| compound | symmetry | theory | remark | V/N [Å^3/atom] | observed |
|---|---|---|---|---|---|
| Cd2Hg2SeS3 | Cm, #8 | r²SCAN | - | 26.7 | - |
| Pd5Ag3 | Cmmm, #65 | PET-MAD-S 1.6 (machine-learned potential) | - | 15.8 | - |
| CoNiSi4 | Pmmn, #59 | SevenNet-l3i5 (machine-learned potential) | - | 13.0 | - |
| Mg3Pt7 | C2/m, #12 | EAM (force field) | - | 15.9 | - |
| Pb2CdSe2Te | Immm | r²SCAN | - | 28.9 | - |
| H4AlInCl10 | P1, #1 | MACE-MPA-0+D3(BJ) (machine-learned potential) | - | 25.2 | - |
| HfZrPtSe6 | Cm, #8 | r2SCAN+rVV10 | - | 24.1 | - |
| Fe4RhPd4 | I4/mmm | GGA-PBEsol | - | 13.3 | - |
| NbSn2 | Fddd, #70 | SG4 | - | 21.8 | volume = 22.12 Å³/atom (diffraction) |
| epsilon-In2S3 | - | PBEsol+D3(BJ) | - | 21.9 | volume = 21.83 Å³/atom (diffraction) |
| NiI3 | P321, #150 | MACE-MPA-0 (machine-learned potential) | - | 32.8 | - |
| LaIrSn3 | I4mm, #107 | GGA-PBEsol | - | 24.7 | - |
| LaPtSiGe | Amm2, #38 | r2SCAN+SOC | - | 20.4 | - |
| Mg3Gd2Ni2 | Cmmm, #65 | GGA-PBEsol | - | 21.2 | - |
| Co2C | Pnnm, #58 | r²SCAN | - | 8.9 | volume = 9.38 Å³/atom (diffraction) |
| Bi3SbO2S4 | Cm, #8 | GGA-PBEsol | - | 22.0 | - |
| Al2PSb | Fdd2 | GGA-PBEsol | - | 24.4 | - |
| Mo2Ir5Pt | Amm2 | r²SCAN | - | 14.6 | - |
| In2Ga6AsPBi6 | Imm2, #44 | r²SCAN | - | 30.6 | - |
| LaAuCuGa2 | P4/nmm, #129 | r²SCAN | - | 19.4 | - |
| Ba2IrO4 | I4/mmm, #139 | GGA-PBEsol | - | 15.1 | - |
| MnCo2As2 | P-3m1 | GGA-PBEsol | - | 13.4 | - |
| HfTi3Zr8N4 | C2/m, #12 | SevenNet-l3i5 (machine-learned potential) | - | 17.2 | - |
| Hf5Mn4Fe | P4/mmm, #123 | SevenNet-0 (machine-learned potential) | - | 15.6 | - |
| BaLiBiTe3 | P21/m, #11 | GGA-PBEsol | - | 33.5 | - |
| Fr2PdAs | Amm2, #38 | r²SCAN | - | 38.8 | - |
| Y2TeSe | P4mm, #99 | PET-OMAD-S (machine-learned potential) | doubtful | 25.7 | - |
| MnCoO4 | Imma, #74 | MACE-MPA-0 (machine-learned potential) | - | 11.1 | - |
| Mg4La2PdPt | Amm2, #38 | HSE | - | 23.7 | - |
| Ag2WSe4 | I-42m, #121 | rVV10 | - | 27.4 | - |
| Sr4Pb4S4TeSe3 | R3m, #160 | MACE-MPA-0 (machine-learned potential) | - | 30.0 | - |
| Sn5S6 | C2/m, #12 | r²SCAN | - | 26.8 | - |